{"formula": "yttrium orthovanadate", "sg": "C2/c", "case": "lead atom occupying a vanadium lattice site (Pb_V), 1 in every 4 substituted", "xc": "DFT-r2SCAN", "net spin magnetization integrated over the cell [μB]": 0.999, "max. atomic spin moment ms [μB]": 0.181}
{"formula": "Ti5V3C4", "sg": "Cm", "case": "neutral vacant titanium site (Va_Ti) (site 4 of 5), supercell size: 36 atoms, reference: pure elements", "xc": "optB88-vdW", "remark": "doubtful: it includes the strain energy of another functional's geometry", "E_f [eV]": 4.42}
{"formula": "TaMo(1 0 0) surface", "sg": "P4/nmm", "case": "slab thickness = 8.0 Å", "xc": "DFT-r2SCAN", "mean NN distance [Å]": 2.640, "film thickness (nucleus to nucleus) [Å]": 6.316, "shortest nearest-neighbor distance [Å]": 2.529}
{"formula": "Ag3Al7", "sg": "C2/m", "case": "(110) surface, 8.7 Å film", "xc": "HSEsol", "theoretical band gap [eV]": 0.00}
{"formula": "AgCo2NiF8", "case": "(010) film, about 10 Å thick (on the ordered crystal's own axes), with Cl for the outermost F", "xc": "HISS", "theoretical band gap [eV]": 0.00}
{"formula": "Fe4Pt4Ni(1 0 0) surface", "sg": "I4/mmm", "case": "slab thickness = 4.0 Å", "xc": "HISS", "net magnetization [μ_B/atom]": 1.96}
{"formula": "Sc2ZrO", "sg": "Cmmm", "xc": "DFT-PBEsol", "near-Fermi-level density of states (DOS, window half-width ≈ 0.2 eV) [states/eV per atom]": 0.946, "average vF [10⁵ m/s]": 2.881, "GH [GPa]": 50.98, "Hill Young's modulus EH [GPa]": 131.2, "Poisson's ratio from the Hill-averaged bulk and shear moduli": 0.287, "polycrystalline longitudinal elastic wave velocity vl [km s⁻¹]": 5.952}
{"formula": "HgZn2STeSe", "sg": "Cm", "xc": "DFT-PBEsol", "theoretical band gap [eV]": 0.00}
{"formula": "Cs2ScAgF6", "sg": "Fm-3m", "case": "neutral Ag vacancy, 40-atom cell", "xc": "DFT-r2SCAN", "theoretical largest gap near EF [eV]": 4.775, "theoretical energy separation between the highest filled and lowest empty states [eV]": 0.000}
{"formula": "CdHg4Te5(1 0 0) surface", "sg": "Imm2", "case": "slab thickness = 9.2 Å", "lab value": "bulk CdHg4Te5 (alloy, F-43m): band gap 0.15 eV (295 K, standard empirical value)", "xc": "DFT-HSE06", "theoretical Eg^dir [eV]": 1.433}
{"formula": "LaTa2Fe3(1 1 0) surface", "sg": "P4/mmm", "case": "slab thickness = 6.4 Å", "xc": "DFT-PBEsol", "near-Fermi-level density of states (DOS, window half-width ≈ 0.2 eV) [states/eV per atom]": 1.153, "spin polarization near EF [%]": -48.31, "max. atomic spin moment ms [μB]": 1.314}
{"formula": "NbNi2Al", "sg": "P6_3/mmc", "case": "neutral nickel-on-niobium antisite defect (NiNb), 32-atom simulation cell", "xc": "DFT-r2SCAN", "near-Fermi-level density of states (DOS, window half-width ≈ 0.4 eV) [states/eV per atom]": 0.591}
{"formula": "Ga8BiSe7", "sg": "C2/m", "case": "near configuration", "xc": "vdW-DF", "remark": "doubtful: it includes the strain energy of another functional's geometry", "pair interaction energy E_int (negative values indicate attraction) [eV]": -0.402}
{"formula": "CaMg2Zn9", "sg": "C2/m", "case": "neutral Ca-on-Mg antisite, 36-atom cell, from the pure elements", "xc": "DFT-r2SCAN", "E_f [eV]": -0.26}
{"formula": "Ag2GaAl6", "sg": "C2/m", "case": "neutral interstitial oxygen atom (O_i), supercell size: 27 atoms, reference: pure elements", "xc": "SevenNet-0 (machine-learned potential)", "E_f [eV]": -3.23}
{"formula": "CoCuF6", "sg": "R-3", "case": "iron atom occupying a cobalt lattice site (FeCo), 1 in every 4 substituted", "xc": "r2SCAN+rVV10", "remark": "doubtful: the cells may differ in a second way, such as a distortion that only some of them made, so their differences needn't come from the stated change", "near-Fermi-level density of states (DOS, window half-width ≈ 0.4 eV) [states/eV per atom]": 0.082, "spin polarization near EF [%]": -14.76}